Computed values

With DFT-r2SCAN, we obtain for Mn$_2$FeAl$_4$Si$_2$ in I4/mmm, #139 a volume per atom of 12.1 Å^3/atom. With r2SCAN+rVV10, we obtain for (COS)(CO$_2$)$_7$ in R3, #146 a volume per atom of 14.8 Å^3/atom. Calculations on Zr$_6$Pt$_7$Ga$_{16}$ in Fm-3m, #225 with DFT-r2SCAN yield a volume per atom of 16.9 Å^3/atom. With DFT-r2SCAN, we obtain for Mg$_2$HfTi$_2$CN$_4$ in R3m, #160 a volume per atom of 10.4 Å^3/atom. With DFT-r2SCAN, we obtain for Zr$_3$Al$_4$C$_6$ in R-3m, #166 a volume per atom of 12.2 Å^3/atom. In experiments on Zr3Al4C6 (R3m), the volume is 11.97 Å³/atom (diffraction). With r2SCAN+rVV10, we obtain for Rb3Zr2I7 in P-1 a volume per atom of 39.8 Å^3/atom. Calculations on Pd$_2$Te$_3$S in P-3m1, #164 with r2SCAN+rVV10 yield a volume per atom of 22.6 Å^3/atom. With DFT-r2SCAN, we obtain for Bi$_2$Si$_4$O$_{11}$ in P1, #1 a volume per atom of 18.1 Å^3/atom. Calculations on MnGe$_2$O$_6$ in P4$_2$/mnm, #136 with r2SCAN+U+rVV10 yield a volume per atom of 9.2 Å^3/atom. Calculations on CsTi$_{11}$Bi$_3$ in P-3m1, #164 with r2SCAN+rVV10 yield a volume per atom of 22.2 Å^3/atom. With DFT-r2SCAN, we obtain for tetragonal Ti$_4$KGeO$_2$Te$_2$ in P4/mmm, No. 123 a volume per atom of 19.7 Å^3/atom. With DFT-r2SCAN, we obtain for HfZr$_2$N$_2$Te in P6$_3$/mmc, #194 a volume per atom of 15.3 Å^3/atom. With r2SCAN+U, we obtain for Cs$_2$K$_5$Mo$_3$O$_{13}$ in P2/c, #13 a volume per atom of 20.8 Å^3/atom. Calculations on KInO2 in R-3m with DFT-r2SCAN yield a volume per atom of 14.5 Å^3/atom. Calculations on LiBa$_3$LaTeO$_8$ in Cmcm, #63 with r2SCAN+rVV10 yield a volume per atom of 15.3 Å^3/atom. With DFT-r2SCAN, we obtain for Tm2RuAl in P4/mmm a volume per atom of 20.5 Å^3/atom. With DFT-r2SCAN, we obtain for YRh$_2$ in P6$_3$/mmc, #194 a volume per atom of 17.6 Å^3/atom. In the lab, YRh2 (Fd-3m) shows a volume of 17.29 Å³/atom (diffraction). With DFT-r2SCAN, we obtain for RaAcS$_2$ in Fd-3m, #227 a volume per atom of 31.7 Å^3/atom. With r2SCAN+rVV10, we obtain for 6R-tantalum disulphide a volume per atom of 19.4 Å^3/atom. Experiment gives TaS2 (Fmm2) a volume of 35.06 Å³/atom (diffraction). Calculations on Al2GeO5 in Pnnm with DFT-r2SCAN yield a volume per atom of 11.3 Å^3/atom. With r2SCAN+U, we obtain for GeW$_{19}$O$_{60}$ in P1, #1 a volume per atom of 13.3 Å^3/atom. With DFT-r2SCAN, we obtain for Ti$_2$PN in P6$_3$/mmc, #194 a volume per atom of 12.1 Å^3/atom. With DFT-r2SCAN, we obtain for Th2TaVN6 in P21/c a volume per atom of 12.3 Å^3/atom. With DFT-r2SCAN, we obtain for CuBe$_3$ in R3m, #160 a volume per atom of 8.7 Å^3/atom.